{"formula": "Ag8Ni", "sg": "I4/mmm", "xc": "r2SCAN meta-GGA", "V/N [Å^3/atom]": 16}
{"formula": "NbMo2SiC4", "sg": "P3m1", "case": "P3m1 ordering, 20% unlike pairs", "xc": "r2SCAN meta-GGA", "V/N [Å^3/atom]": 13}
{"formula": "HfMn2Ga4", "sg": "Immm", "xc": "DFT (PBEsol)", "V/N [Å^3/atom]": 15}
{"formula": "Ru2PtPdNi4", "sg": "Pmm2", "xc": "MACE-MPA-0 (machine-learned potential)", "V/N [Å^3/atom]": 13}
{"formula": "C12H12N2S2", "sg": "P-1", "case": "at 3 GPa", "xc": "r²SCAN+D3(BJ)", "V/N [Å^3/atom]": 9}
{"formula": "TaMo6Cr", "sg": "C2/m", "case": "Cmmm atomic arrangement", "xc": "MACE-MPA-0 (machine-learned potential)", "V/N [Å^3/atom]": 16}
{"formula": "Hf5NbCo4", "sg": "P4/mmm", "xc": "HSE06 hybrid DFT", "V/N [Å^3/atom]": 17}
{"formula": "Ag5Al4", "sg": "P-1", "case": "+1.5% uniaxial strain along [001]", "xc": "EAM (force field)", "V/N [Å^3/atom]": 17}
{"formula": "ordered Hf0.5Ti0.5Ag5", "sg": "I4/mmm", "case": "under uniaxial strain of +0.5% in the [001] direction", "xc": "MACE-MPA-0 (machine-learned potential)", "V/N [Å^3/atom]": 18}
{"formula": "WAu5", "sg": "P-62m", "xc": "DFT (PBEsol)", "V/N [Å^3/atom]": 17}
{"formula": "L12 TiPt3", "sg": "Pm-3m", "case": "-1% uniaxial strain along [110]", "xc": "PET-OMAD-S (machine-learned potential)", "V/N [Å^3/atom]": 15, "measured": "unstrained TiPt3 (Pm-3m): volume 14.80 Å³/atom (diffraction)"}
{"formula": "Ta4VMn5", "sg": "P4/mmm", "case": "-1% equibiaxial strain in (001)", "xc": "PET-OMat-S (machine-learned potential)", "V/N [Å^3/atom]": 14}
{"formula": "LaInZnTe3", "sg": "Cmcm", "xc": "HSE06 hybrid DFT", "V/N [Å^3/atom]": 35}
{"formula": "Fe5CoAl2", "sg": "Pbam", "xc": "DFT (PBEsol)", "V/N [Å^3/atom]": 12}
{"formula": "Nb2Ni", "sg": "Cmmm", "case": "Cmmm atomic arrangement", "xc": "r²SCAN+rVV10", "V/N [Å^3/atom]": 15}
{"formula": "Ti5W4Al", "sg": "P4/mmm", "xc": "HSE12", "V/N [Å^3/atom]": 16}
{"formula": "SrMn2O8", "sg": "P-3m1", "xc": "rVV10", "V/N [Å^3/atom]": 15}
{"formula": "ZnSe", "sg": "R3m", "case": "+1.5% biaxial strain in the (0001) plane", "xc": "r2SCAN meta-GGA", "V/N [Å^3/atom]": 23, "measured": "unstrained ZnSe (F-43m): volume 22.76 Å³/atom (diffraction)"}
{"formula": "NbRu2Al6", "sg": "Fmmm", "xc": "mBEEF", "remark": "doubtful", "V/N [Å^3/atom]": 15}
{"formula": "ordered PbS0.25Se0.5Te0.25", "sg": "P2/m", "case": "at 1.5 GPa", "xc": "r2SCAN meta-GGA", "V/N [Å^3/atom]": 29}
{"formula": "trimanganese dinitride (Mn3N2)", "sg": "I4/mmm", "xc": "PET-OMat-S (machine-learned potential)", "remark": "not the ground state", "V/N [Å^3/atom]": 10}
{"formula": "SrFe7O12", "sg": "Im-3", "xc": "MACE-MPA-0 (machine-learned potential)", "V/N [Å^3/atom]": 11}
{"formula": "Ca2ZnGe", "sg": "Fm-3m", "xc": "AM05", "V/N [Å^3/atom]": 23}
{"formula": "CH2ClI", "sg": "Pna21", "case": "at 4 GPa", "xc": "rVV10", "V/N [Å^3/atom]": 16, "measured": "CH2ClI (Pna21) at ambient pressure: volume 20.71 Å³/atom (180 K, diffraction)"}